Computed values

We ran r²SCAN+rVV10 on rhombohedral FeNi in R3̄m and found that its density of states within about 0.4 eV of the Fermi level is 0.832 states/eV per atom, its spin polarisation near the Fermi level is -68.58 % and its largest spin moment on one atom is 2.781 μB. Experimentally, FeNi (alloy, Fm-3m) has an ordered moment of 2.6 μB (for Fe, neutron diffuse scattering).
We ran PBE+D3(BJ) on the point defect Au_Zn (12-fold site) in cubic SrZn₁₃ in Fm3̄c (1 in 26) and found that its density of states within about 0.4 eV of the Fermi level is 0.156 states/eV per atom.
We ran r²SCAN on C substituting for O in Hf6O in P-31c (1 in 6) and found that its density of states within about 0.4 eV of the Fermi level is 0.522 states/eV per atom.
We ran PBEsol on the point defect Zr_Ca in cubic Laves phase CaAl₂ (6.25% Zr) and found that its density of states within about 0.4 eV of the Fermi level is 0.481 states/eV per atom.
When monoclinic HfVSe₄ in P2₁/c is calculated with PBE, the density of states within about 0.4 eV of the Fermi level is 0.450 states/eV per atom, the spin polarisation near the Fermi level is 70.98 % and the largest spin moment on one atom is 1.704 μB.
When Zn substituting for Zr in ZrHg3 in Pm-3m (1 in 8) is calculated with PBE, the density of states within about 0.4 eV of the Fermi level is 0.637 states/eV per atom.
We ran SCAN on Hf3ZrN4 in Pm-3m and found that its density of states within about 0.4 eV of the Fermi level is 0.293 states/eV per atom.
We ran SCAN on orthorhombic WSi₂ in Fmmm and found that its density of states within about 0.4 eV of the Fermi level is 0.100 states/eV per atom.
We ran vdW-DF-C09 on Pd3IrPt2Ge3 in Pm and found that its density of states within about 0.4 eV of the Fermi level is 0.376 states/eV per atom and its energy of mixing from PdPtGe and PdIrGe in the Pm structure is 15.26 meV/atom.
We ran SCAN on Cu in Fm-3m and found that its density of states within about 0.4 eV of the Fermi level is 0.274 states/eV per atom.
We ran TPSS on orthorhombic NbTiS₄ in Pmn2₁ and found that its density of states within about 0.4 eV of the Fermi level is 0.444 states/eV per atom.
When trigonal V₂Si₃C₅ in P3m1 is calculated with LDA, the density of states within about 0.4 eV of the Fermi level is 0.408 states/eV per atom and the largest spin moment on one atom is 0.000 μB.